formula & space group & case & theory & remark & result & experiment \\
\hline
In2GaP2As & Cm & (010) surface, 10.2 Å film & HSE03 & - & computed direct band gap 1.644 eV & - \\
Rh₃Ir₇ & No. 12 & (010) surface plane, 5.7-Å-thick slab & DFT-LDA & doubtful: it includes the strain energy of another functional's geometry & surface energy σ 3.73 J/m2 & - \\
Zn₈S₃Te₅ & No. 6 & neutral missing Zn atom (V_Zn) (site 7 of 8), cell size N_atoms = 32 & r2SCAN meta-GGA & - & average outward movement of the atoms coordinating the defect site 0.044 angstrom; greatest distance moved by any host atom 0.185 angstrom & - \\
NbRbFr₂Te₄ & No. 121 & (100) surface plane, 13.8-Å-thick slab & r2SCAN meta-GGA & doubtful: the cells may differ in a second way, such as a distortion that only some of them made, so their differences needn't come from the stated change & ionization potential 4.99 eV & - \\
Ca2AlGaAs2O2 & Cm & - & MACE-MPA-0+D3(BJ) (machine-learned potential) & - & polycrystalline shear wave velocity 3.061 km s⁻¹; Debye temperature from elastic constants 384.5 K & - \\
PdLaGeP & No. 129 & (100) surface plane, 10.4-Å-thick slab & HSE12s & - & work function Φ 3.67 eV & - \\
Ir₇V & No. 225 & neutral missing vanadium atom (Va_V), cell size N_atoms = 32 & r2SCAN+D3(BJ) & - & D(E) averaged from about 0.4 eV below to about 0.4 eV above EF 0.800 states/eV per atom & - \\
GeGaSbSe & No. 156 & isolated sheet, 1 monolayer & r2SCAN+D3(BJ) & - & harmonic mean of the directional hole effective masses 0.135 mₑ & - \\
zinc-blende indium phosphide & No. 216 & (110) surface plane, 14.5-Å-thick slab & HSE12s & - & ionization potential 5.62 eV & ionisation energy 5.85 eV ((110) face, photoemission) \\
periclase (magnesium oxide) & - & Hf replacing Mg (Hf_Mg), 1 of 27 replaced & SevenNet-0 (machine-learned potential) & - & substitution energy E_sub 3.35 eV & - \\
ZrNb3C3 & R3m & - & DFT (PBEsol) & - & D(E) averaged from about 0.2 eV below to about 0.2 eV above EF 0.622 states/eV per atom & - \\
Hf2SnSSe5 & Cm & sheet, 1 layer & SCAN+rVV10 & - & electron affinity 5.62 eV & - \\
Li₂TiF₆ (lithium hexafluorotitanate) & No. 136 & O replacing F (O_F) (site 1 of 2), 4.17% O-doped & HSE06 hybrid DFT & - & computed largest gap near EF 3.605 eV; computed HOMO-LUMO energy gap ΔEHL 3.605 eV; total spin moment per cell 1 μ_B; largest local spin magnetic moment μ_spin 0.754 μ_B & - \\
Cd₆SSe₄Te & No. 5 & (100) surface plane, 12.9-Å-thick slab & DFT-LDA & - & computed direct band gap 1.042 eV & - \\
Ag₃Pt & No. 221 & Lu replacing Pt (Lu_Pt), 1 of 8 replaced & DFT-LDA & - & D(E) averaged from about 0.4 eV below to about 0.4 eV above EF 0.340 states/eV per atom & - \\
WRu5 & P-62m & (10-10) surface, 4.1 Å film & r2SCAN meta-GGA & - & D(E) averaged from about 0.2 eV below to about 0.2 eV above EF 1.186 states/eV per atom & - \\
ScNi₂B₂C (scandium nickel borocarbide) & No. 139 & (100) surface plane, 6.7-Å-thick slab & DFT-LDA & doubtful: it includes the strain energy of another functional's geometry & surface energy σ 2.77 J/m2 & - \\
NiSr₂O₃Cl & - & (100) slab, ~8 Å thick, outermost Ni replaced by Co & DFT (PBEsol) & - & avg. NN distance rNN 2.199 angstrom; geometric thickness (center to center of the outermost atoms) 6.513 angstrom; nearest-neighbor distance between a substituted site and the rest of the film 1.780 angstrom & - \\
La₂Ca₃ & No. 166 & (11-20) surface plane, 7.5-Å-thick slab & DFT (PBEsol) & - & surface energy σ 0.71 J/m2 & - \\
ScLuLa₂O₆ & No. 187 & (11-20) surface plane, 3.8-Å-thick slab & r2SCAN meta-GGA & - & surface energy σ 1.02 J/m2 & - \\
Al₅GaFe₄ & No. 123 & - & DFT (PBEsol) & - & min. optical phonon freq. at Γ (imag. as negative) 94.62 cm^-1 & - \\
Mn₄V₅Ti & No. 123 & (110) surface plane, 8.1-Å-thick slab & DFT-LDA & doubtful: it includes the strain energy of another functional's geometry & surface energy σ 3.31 J/m2 & - \\
ZnCdS₂ & - & (110) slab, approximately 10 Å in thickness, {21-30}-oriented with respect to the parent hexagonal axes & r2SCAN meta-GGA & - & ionization potential 6.08 eV & - \\
Cu₆La₂Sr & No. 191 & (10-10) surface plane, 19.1-Å-thick slab & r2SCAN meta-GGA & - & D(E) averaged from about 0.2 eV below to about 0.2 eV above EF 0.689 states/eV per atom & - \\
GaCd₂AgO₄ & No. 121 & - & MS-B86bl & - & D(E) averaged from about 0.2 eV below to about 0.2 eV above EF 0.240 states/eV per atom & - \\
PbCaBa & No. 129 & (100) surface plane, 10.5-Å-thick slab & DFT-LDA & - & electron affinity 2.62 eV & - \\
In₄RbKCs₂O₄ & No. 1 & - & HSE06 hybrid DFT & - & mean interatomic distance between potassium and its 3 nearest neighbouring atoms 2.933 angstrom & - \\
Rb₂AsOF₅ & No. 107 & - & SevenNet-l3i5 (machine-learned potential) & - & elastic stiffness c44 6.60 GPa; polycrystalline Poisson's ratio ν (Hill average) 0.301; vL (polycrystal) 2.552 km s⁻¹; polycrystalline shear wave velocity 1.363 km s⁻¹; Debye temperature from elastic constants 169.8 K & - \\
SrCaCu4Al6 & P6/mmm & - & DFT-LDA & doubtful & D(E) averaged from about 0.4 eV below to about 0.4 eV above EF 0.320 states/eV per atom & - \\
MoLi₃O₃F₃ & No. 146 & - & r2SCAN meta-GGA & - & formation energy -2.76 eV atom⁻¹ & - \\
Al₂ScB₆ & No. 191 & neutral missing B atom (V_B), 54-atom supercell, referenced to the pure elements & r2SCAN meta-GGA & - & formation energy E_f 2.58 eV & - \\
FePt5 & P-62m & (10-10) surface, 8.2 Å film & HSE03 & doubtful: it includes the strain energy of another functional's geometry & surface energy σ 2.08 J/m2 & - \\